DFT results

r2SCAN+rVV10 run on CsBiS2 in R-3m finished: mass density = 5.60 g/cc, energy relative to competing phases = -34 meV per atom, cohesive energy = 3.30 eV/atom
r2SCAN+U run on FeB2O4 in C2221 finished: net magnetic moment μ = 0.00 μB/atom
DFT (PBE) run on CaMnSi in P4/nmm finished: maximum local magnetic moment = 2.93 μB, magnetic polarization J = 0.00 T, abs((N_↑ − N_↓)/(N_↑ + N_↓)) at E_F = 0.0 %, energy change from FM to the most stable non-FM ordering = -50 meV per magnetic atom; vs expt.: ordered moment 3.3 μB (for Mn, roughly, by neutron diffraction)
r2SCAN meta-GGA run on BeMoO4 in C2221 finished: ΔE_f = -2.36 eV/atom